Computed values

1. cubic perovskite SrTiO₃: PET-MAD-S 1.6+D3(BJ) (machine-learned potential) volume per atom 11.8 A^3/atom [measured: volume 11.91 Å³/atom (diffraction)]
2. PtCu₅ (P3̄m1): MACE-MPA-0 (machine-learned potential) formation enthalpy -0.04 eV/atom
3. Ti₂Zn₅Rh (I4/mmm): PBE formation enthalpy -0.34 eV/atom
4. TiCrH(010) surface (Amm2), 4.8 Å thick layer: PBE (remark: doubtful) γ_surf 2.00 J m-2